Computed values

crystal, symmetry, case, functional, remark, result, experiment
Ba3CaTi2O8, P-3m1, n-type conduction, r²SCAN + SOC, -, "S (600 K, doping 1e+18 cm⁻³) -752 μV K⁻¹; S (600 K, doping 1e+19 cm⁻³) -554 μV K⁻¹; S (600 K, doping 1e+20 cm⁻³) -357 μV K⁻¹; S (600 K, doping 1e+21 cm⁻³) -172 μV K⁻¹", -
Ca3ZnGe5O14, P321, at 300 K, DFT-r2SCAN, -, frequency ω at which the normalized cumulative κL of 100 nm grains reaches 50% 73 cm⁻¹; frequency ω at which the normalized cumulative κL of 100 nm grains reaches 90% 330 cm⁻¹, -
KYGeS4, P21, at T = 600 K, r²SCAN+rVV10, -, κph ∥ a 0.91 W/mK; κ_lat (b axis) 0.78 W/mK; LTC along the c-axis 0.44 W/mK, -
MgZnTe2, R3m, -, r²SCAN+rVV10, -, Mg RMS displacement per axis at 298 K 0.137 Å; Zn RMS displacement per axis at 298 K 0.133 Å; Te RMS displacement per axis at 298 K 0.120 Å, -
Ta4Nb, I4/m, -, DFT-r2SCAN, -, electron-phonon resistivity at 300 K 20.0 uOhm cm, -
AlGeSe, R-3m, at T = 300 K, r²SCAN+rVV10, -, κph ∥ a 32 W/mK; κ_lat (b axis) 32 W/mK; LTC along the c-axis 2.5 W/mK, -
MgHg2Cd2Te5, I-4m2, -, r²SCAN and r²SCAN+rVV10, -, high-frequency dielectric constant 8.81; lattice contribution to the static dielectric constant 4.52; refractive index n 2.97; n_max − n_min 0.140; reflectance in the transparent region below the gap 0.246; high-frequency polarizability α∞ 59.3 Å³ per formula unit, -
NaBrO2·3H2O, P-1, -, r²SCAN+rVV10, -, maximum phonon wavenumber 3579 cm⁻¹; highest longitudinal-optic mode frequency at the Brillouin zone centre 3579 cm⁻¹; first moment of the normalized phonon density of states 950 cm⁻¹; first-moment Debye temperature 1822 K; largest phonon DOS gap 1556 cm⁻¹; zero-point energy 176.6 meV atom⁻¹, -
rutile NiF2, P42/mnm, -, r²SCAN+U, -, energy above the convex hull 0.0 meV atom⁻¹; ρ 4.81 g cm⁻³, density = 4.7 g/cm³ (298 K)
Ag2ZnGeTe4, I-4, positive charge carriers (holes), r²SCAN + SOC, "The undoped crystal's own electrons and holes change the coefficient by 10 μV/K or more up to 10¹⁹ per cm³ at 600 K and up to 10¹⁹ at 900 K, and the second set's often at heavier doping and lower temperature too. Those values, of which some even have their sign reversed, hang on the gap, and on giving electrons and holes the same relaxation time. r2SCAN usually makes a gap too narrow. HSE06 gives these bands a gap of 0.72 eV", peak thermoelectric power factor per relaxation time at room temperature 4.9 ×10¹⁰ W/(m K² s); peak thermoelectric power factor per relaxation time at 600 K 16 ×10¹⁰ W/(m K² s); peak thermoelectric power factor per relaxation time at 900 K 30 ×10¹⁰ W/(m K² s), -
TlCuAsO4, C2/c, -, DFT-r2SCAN, without LO-TO splitting, highest phonon wavenumber at q = 0 (without LO–TO splitting) 884 cm⁻¹, -
GdVO4, I41/amd, at 300 K, DFT-r2SCAN, -, κph ∥ a 7.5 W/mK; κ_lat (b axis) 7.5 W/mK; LTC along the c-axis 9.3 W/mK, "thermal conductivity = 8.5 W/(m K) (in the basal plane, 295 K, quasi-one-dimensional flash method), thermal conductivity = 10.5 W/(m K) (along c, 295 K, quasi-one-dimensional flash method)"
WMoSeS3, P3m1, -, HSE06 + SOC, -, thermoelectric power of the undoped crystal at 600 K -206 μV K⁻¹; thermoelectric power of the undoped crystal at 900 K -131 μV K⁻¹, -
4H-Cu, P63/mmc, -, DFT-r2SCAN, -, Drude plasma frequency 8.9 eV; rms Fermi velocity √⟨v_F²⟩ 1.08 ×10⁶ m/s; ω_log 18 meV; α²F(ω)/ω-weighted RMS phonon energy 20 meV; λ⟨ω²⟩ 58 meV²; phonon energy at which the cumulative electron-phonon coupling λ(ω) reaches half its total 19 meV, Cu (Fm-3m): plasma energy = 9.3 eV (bulk)
MgTiNi2Sb2, I-42d, at T = 300 K, DFT-r2SCAN, -, median mean free path Λ of thermal energy carriers 61 nm; median vg of heat-carrying phonons 3.0 km s⁻¹; median relaxation time τ of the heat carriers 17 ps, -
La5Pb3P, P63/mcm, positive charge carriers (holes), r²SCAN + SOC, "The undoped crystal's own electrons and holes change the coefficient by 10 μV/K or more up to 10²⁰ per cm³ at 300 K, up to 10²¹ at 600 K and up to 10²¹ at 900 K, and the second set's often at heavier doping and lower temperature too. Those values, of which some even have their sign reversed, hang on the gap, and on giving electrons and holes the same relaxation time. r2SCAN can close a real gap. HSE06 gives these bands no gap", "S (600 K, doping 1e+18 cm⁻³) -31 μV K⁻¹; S (600 K, doping 1e+19 cm⁻³) -29 μV K⁻¹; S (600 K, doping 1e+20 cm⁻³) -8 μV K⁻¹; S (600 K, doping 1e+21 cm⁻³) 55 μV K⁻¹", -
ZnIn2Se2S2, P1, at T = 600 K, r²SCAN+rVV10, -, median mean free path Λ of thermal energy carriers 44 nm; median vg of heat-carrying phonons 2.0 km s⁻¹; median relaxation time τ of the heat carriers 19 ps, -
LiH3As2O7, C2/m, -, DFT-r2SCAN, -, highest LO frequency of the IR-active modes 3580 cm⁻¹, -
Li4Ba3Sb4, Immm, holes, HSE06 + SOC, -, "S (600 K, doping 1e+18 cm⁻³) -2 μV K⁻¹; S (600 K, doping 1e+19 cm⁻³) 18 μV K⁻¹; S (600 K, doping 1e+20 cm⁻³) 118 μV K⁻¹; S (600 K, doping 1e+21 cm⁻³) 38 μV K⁻¹", -
Ba2ZnSbP, P21/m, -, r²SCAN+rVV10, -, Ba RMS displacement per axis at 0 K 0.042 Å; Zn RMS displacement per axis at 0 K 0.050 Å; Sb RMS displacement per axis at 0 K 0.043 Å; P RMS displacement per axis at 0 K 0.055 Å, -
V2MoSiO6, P1, -, r²SCAN+U, -, mean on-site interatomic force constant (IFC) for V 287 N/m; mean on-site interatomic force constant (IFC) for Mo 336 N/m; mean on-site interatomic force constant (IFC) for Si 404 N/m; mean on-site interatomic force constant (IFC) for O 257 N/m, -
alpha-MnB2O4, -, -, r²SCAN+U, -, formation energy -2.51 eV atom⁻¹, -
trigonal KLiSO4, -, -, DFT-r2SCAN, -, 298 K rms displacement ⟨u_c²⟩^(1/2) of oxygen atoms 0.177 Å; rms displacement of O perpendicular to c at 298 K 0.157 Å, -
BiCuSnS4, Imma, electrons, r²SCAN + SOC, "The undoped crystal's own electrons and holes change the coefficient by 10 μV/K or more up to 10¹⁹ per cm³ at 300 K, up to 10²⁰ at 600 K and up to 10²⁰ at 900 K, and the second set's often at heavier doping and lower temperature too. Those values hang on the overlap, and on giving electrons and holes the same relaxation time. r2SCAN can close a real gap. HSE06 gives these bands a gap of 0.29 eV", "S (600 K, doping 1e+18 cm⁻³) -37 μV K⁻¹; S (600 K, doping 1e+19 cm⁻³) -44 μV K⁻¹; S (600 K, doping 1e+20 cm⁻³) -92 μV K⁻¹; S (600 K, doping 1e+21 cm⁻³) -42 μV K⁻¹", -